formula; space group; system; theory; remark; result; measured
Co3Mn; R-3m, #166; -; MEAM (force field); -; frequency of the lowest Γ-point optical mode (negative values denote imaginary frequencies) 22.91 1/cm; -
InGaAlAs3; P3m1; -; SevenNet-0 (machine-learned potential); -; frequency of the lowest Γ-point optical mode (negative values denote imaginary frequencies) 42.58 1/cm; -
BaNdV2O5; P4/mmm; -; PET-OMat-S (machine-learned potential); -; frequency of the lowest Γ-point optical mode (negative values denote imaginary frequencies) 82.90 1/cm; -
AlLuO3; P3m1; -; PBEsol; -; frequency of the lowest Γ-point optical mode (negative values denote imaginary frequencies) 128.0 1/cm; -
4H-PbI2; P63mc; -; LDA; -; frequency of the lowest Γ-point optical mode (negative values denote imaginary frequencies) 16.55 1/cm; -
ReO3-type O3W; -; uniaxial ε_[110] = -1.5%, ε⊥ = 0; PBE; -; frequency of the lowest Γ-point optical mode (negative values denote imaginary frequencies) -291.6 1/cm; -
PbHgTe2; P-4m2; -; MACE-MPA-0 (machine-learned potential); -; frequency of the lowest Γ-point optical mode (negative values denote imaginary frequencies) 22.80 1/cm; -
AgCu2Ti2; R3m, #160; -; PET-OMat-S (machine-learned potential); -; frequency of the lowest Γ-point optical mode (negative values denote imaginary frequencies) 50.48 1/cm; -
Rh3Si2; P-3m1; -1% biaxial strain in the (0001) plane; r2SCAN; -; frequency of the lowest Γ-point optical mode (negative values denote imaginary frequencies) 181.0 1/cm; -
SnGe9; Imm2; -; PET-MAD-S 1.6 (machine-learned potential); -; frequency of the lowest Γ-point optical mode (negative values denote imaginary frequencies) 54.65 1/cm; -
STeZn2; R3m, #160; uniaxially strained by +2.25% along [0001]; r2SCAN; -; frequency of the lowest Γ-point optical mode (negative values denote imaginary frequencies) 57.11 1/cm; -
Al4MoPt2Ru2; P3m1, #156; -; PET-OMat-S (machine-learned potential); -; frequency of the lowest Γ-point optical mode (negative values denote imaginary frequencies) 55.97 1/cm; -
HLiO; R3m, #160; uniaxially strained by -3% along [0001]; PBEsol; -; "frequency of the lowest Γ-point optical mode (negative values denote imaginary frequencies) 371.8 1/cm; mean high-frequency relative permittivity 2.647"; -
N3Nb2Ta; R32, #155; (0001)-plane biaxial strain: -1%; PET-MAD-S 1.6 (machine-learned potential); -; frequency of the lowest Γ-point optical mode (negative values denote imaginary frequencies) 227.7 1/cm; -
LiN4SbTa2; I-4m2, #119; -; PET-MAD-S 1.6 (machine-learned potential); -; frequency of the lowest Γ-point optical mode (negative values denote imaginary frequencies) 100.9 1/cm; -
cubic BaTiO3; Pm-3m; -1.5% biaxial strain in the (001) plane; rigid-ion Morse (force field); -; frequency of the lowest Γ-point optical mode (negative values denote imaginary frequencies) 194.4 1/cm; -
TlGaPAs; Pmm2; +1% uniaxial strain along [001]; PBEsol; -; frequency of the lowest Γ-point optical mode (negative values denote imaginary frequencies) 48.41 1/cm; -
Sn3Ge; P-4m2; -2.4% biaxial strain in the (001) plane; PBE; -; frequency of the lowest Γ-point optical mode (negative values denote imaginary frequencies) 40.26 1/cm; -
wurtzite SZn; -; -; PBEsol; -; frequency of the lowest Γ-point optical mode (negative values denote imaginary frequencies) 65.12 1/cm; -
Ga2LaPb2Zr; Amm2, #38; -; PET-OMat-S (machine-learned potential); -; frequency of the lowest Γ-point optical mode (negative values denote imaginary frequencies) 31.58 1/cm; -
KRbS3; Cmc21, #36; uniaxially strained by +3% along [001]; PBEsol; -; "frequency of the lowest Γ-point optical mode (negative values denote imaginary frequencies) 50.63 1/cm; mean high-frequency relative permittivity 4.125; long-wavelength refractive index n∞ averaged over polarisation directions 2.031"; -
In2Se4Zn; I-4, #82; -; r2SCAN; -; "frequency of the lowest Γ-point optical mode (negative values denote imaginary frequencies) 67.45 1/cm; mean high-frequency relative permittivity 6.757; long-wavelength refractive index n∞ averaged over polarisation directions 2.599"; In2Se4Zn (I-4): electronic permittivity = 6.84 (film, nanostructure, transmittance and reflectance)
GeSe; -; 2D slab, -1% equibiaxial in-plane strain; PET-OMat-S (machine-learned potential); doubtful: it relaxed to a cell whose proportions differ from the given one's by over 8%; frequency of the lowest Γ-point optical mode (negative values denote imaginary frequencies) 69.61 1/cm; -
GePt2Si; P21/m, #11; -; SevenNet-0 (machine-learned potential); -; frequency of the lowest Γ-point optical mode (negative values denote imaginary frequencies) -28.30 1/cm; -
AuGaTe2; R-3m; -; PET-OMat-S (machine-learned potential); -; frequency of the lowest Γ-point optical mode (negative values denote imaginary frequencies) 41.80 1/cm; -
TeMoO6; P4mm; -; SevenNet-0 (machine-learned potential); -; frequency of the lowest Γ-point optical mode (negative values denote imaginary frequencies) -116.5 1/cm; -
LaSc2AlN4; P2/m; -; PBE; -; frequency of the lowest Γ-point optical mode (negative values denote imaginary frequencies) -165.3 1/cm; -
MoSe4W; P-6m2, #187; -; LDA+SOC; -; frequency of the lowest Γ-point optical mode (negative values denote imaginary frequencies) 26.78 1/cm; -
GeSi3O8; Cmmm; -; PBE; -; frequency of the lowest Γ-point optical mode (negative values denote imaginary frequencies) 203.5 1/cm; -
Se2Zr; P-3m1, #164; uniaxially strained by -1% along [1-100]; GFN1-xTB (tight binding); doubtful: it relaxed to a cell whose proportions differ from the given one's by over 8%; frequency of the lowest Γ-point optical mode (negative values denote imaginary frequencies) 127.6 1/cm; -
HgLiP; F-43m, #216; (111)-plane biaxial strain: +3%, cell clamped out of plane; PBE; -; frequency of the lowest Γ-point optical mode (negative values denote imaginary frequencies) 104.8 1/cm; -
LaLuO3; P3m1, #156; fixed YLuO3 cell; PBEsol; -; "frequency of the lowest Γ-point optical mode (negative values denote imaginary frequencies) 116.4 1/cm; mean high-frequency relative permittivity 4.738; long-wavelength refractive index n∞ averaged over polarisation directions 2.177; refractive index difference ne − no -0.030"; -